Within PBE, MgRuSb2 [R3m] is found to have an E$_{form}$ of 0.27 eV/atom.

In the lab, GaSb (F-43m) shows a band gap of 0.67 eV. gallium antimonide (GaSb) was studied in HSE06+D3(BJ)-ATM+SOC, where its calculated E$_g$^dir equals 0.665 eV.

trigonal SiSbBr [P3m1] (in the unit cell of SiSbI) was studied in LDA, where its average Fermi velocity equals 3.774 10⁵ m/s.

Within rev-vdW-DF2, monoclinic W$_3$MoS$_6$Se$_2$ [Cm] (uniaxial [001] strain of +1.6%, laterally clamped) (remark: doubtful) is found to have an average electron effective mass of 0.56 m₀.

V2TaMoP4 [P-6m2] was studied in MACE-MPA-0 (machine-learned potential), where its mean atomic volume equals 14.2 Å^3/atom.

rhombohedral Ti$_3$ZrN$_4$ [R$\bar{3}$m] ((0001) biaxial strain, ε = +1.6%) was studied in GFN1-xTB (tight binding), where its mean atomic volume equals 9.6 Å^3/atom.

monoclinic MoSnMn$_2$O$_7$ [Cm] ((001) in-plane biaxial strain of +2%, no out-of-plane cell relaxation) was studied in LDA (remark: doubtful), where its orientationally averaged effective hole mass (harmonic average) equals 1.819 m₀.

A freestanding sheet of CaH$_4$ZnO$_4$ (in-plane strain: -1%, biaxial) was studied in rev-vdW-DF2, where its E$_{vac}$ − E$_{CBM}$ equals 0.96 eV.

Within PBEsol, CdZnSi2O6 [R3] (+4.5% biaxial strain in the (0001) plane, other dimensions held) (remark: doubtful) is found to have an orientationally averaged effective hole mass (harmonic average) of 2.620 m₀.

Within r²SCAN, trigonal FeLiS$_2$ [P$\bar{3}$m1] is found to have a maximum spin magnetic moment on a single atom of 1.075 Bohr magnetons.

Within PBE, monoclinic SnSi$_5$C$_6$ [Cm] is found to have a length of lattice vector a of 5.502 Å, a cell parameter along the b axis of 9.538 Å, a c of 5.497 Å, a calculated density of 4.043 g/cm^3, an average nearest-neighbor distance ⟨d$_{NN}$⟩ of 1.911 Å and a conventional unit cell angle β of 109.4 °.

Within r2SCAN+D3(BJ), monoclinic Pt$_2$SnTaSe$_8$ [P2/m] is found to have a D(E) averaged from about 0.4 eV below to about 0.4 eV above E$_F$ of 0.438 states/eV per atom.